wurtzite boron nitride (+0.5% (11-20) biaxial strain) was studied in DFT (r2SCAN), where its strain energy equals 0.828 meV/atom and its average in-plane normal stress (+ tensile, − compressive) equals 5.169 GPa.
Experimentally, Li2MgSnSe4 (orthorhombic diamond-like, Pmn21) has a band gap of 2.62 eV (powder, 300 K, UV-vis-NIR diffuse reflectance). tetragonal lithium magnesium tin selenide Li2MgSnSe4 in I-4 was studied in hybrid DFT (HSE06), where its theoretical direct gap E_g,dir equals 2.793 eV.
Within DFT (r2SCAN), Nb2RuCo in P4/mmm is found to have a mean atomic volume of 14.9 Å³ per atom.
tetragonal lithium zinc scandium selenide LiZn2ScSe4 in I-42m (1.5 GPa) was studied in DFT (r2SCAN), where its total (electronic + ionic) dielectric constant equals 8.7.
orthorhombic Ta-Ni compound TaNi5 in Cmmm was studied in optB86b-vdW, where its DOS within ~0.2 eV of E_F equals 0.790 states/eV per atom.
trigonal PbGe2Si5 in P3m1 was studied in DFT (LDA), where its heat of formation equals 0.14 eV/atom.
cubic Cu-In-Sn compound Cu6InSn in Fm-3m (at the lattice parameters of Ag6InSn) was studied in rev-vdW-DF2, where its DOS within ~0.2 eV of E_F equals 0.383 states/eV per atom.
Within hybrid DFT (HSE06), tetragonal tantalum aluminum silicide Ta4AlSi in I422 is found to have a theoretical energy gap of 0.00 eV.
Ga4Al2PSb5 in P3m1 was studied in r2SCAN+rVV10+SOC, where its heat of formation equals -0.22 eV/atom.
Within DFT (PBEsol), rhombohedral cobalt metastannate in R-3 is found to have a net magnetic moment μ of 0.60 μB/atom.
Within GW (G0W0 from r2SCAN), AgInGa4Te3SSe4 in Cm is found to have a theoretical energy gap of 1.54 eV.
Within DFT (PBEsol), BaSr2La4O9 in R3 is found to have an elastic modulus C44 of 20.51 GPa, a highest zone-center phonon frequency of the computed cell of 601.3 cm⁻¹, a ΔE_mix vs. R3 Ba3La4O9 and R3 Sr3La4O9 of -1.159 meV/atom, a VRH Poisson's ratio of 0.362, a longitudinal wave velocity of the polycrystalline aggregate of 4.878 km/s and an isotropic aggregate V_S of 2.269 km/s.